Simulation summary

With HSE06, we obtain for HgGaTe2 (I4/mcm) a calculated bandgap energy of 0.0 eV. Calculations on Ta2Al3 (Cmcm) with PBEsol yield an average DOS within approximately ±0.2 eV of the Fermi level of 0.580 states/eV per atom. Calculations on PbSnZnSe3 (P21/m, no. 11) with SevenNet-0 (machine-learned potential) yield a volume per atom of 30 A^3/atom. Calculations on NbO2 (Fm-3m, no. 225) with vdW-DF3-opt2 yield a volume per atom of 10 A^3/atom. When NbO2 (I41/a) is measured, the volume is 11.71 Å³/atom (diffraction). Calculations on tetragonal WO3 (P4/nmm, no. 129) ([100]–[001] shear strain: +6.75%) with LDA yield a calculated bandgap energy of 0.4 eV. Experimentally, unstrained WO3 (monoclinic, P21/c) has a band gap of 2.8 eV. Calculations on KTaO2 (R3m) with SevenNet-l3i5 (machine-learned potential) yield a volume per atom of 13 A^3/atom. With HSE06, we obtain for Ti3HfC4 (Cmmm) (-3% biaxial strain in the (001) plane, other dimensions held) a calculated bandgap energy of 0.0 eV. With mTASK, we obtain for Co8NiIr (P3m1) an average DOS within approximately ±0.2 eV of the Fermi level of 0.689 states/eV per atom, a degree of spin polarisation around EF of -55.90 % and a maximum atom-resolved spin moment of 1.968 Bohr magnetons.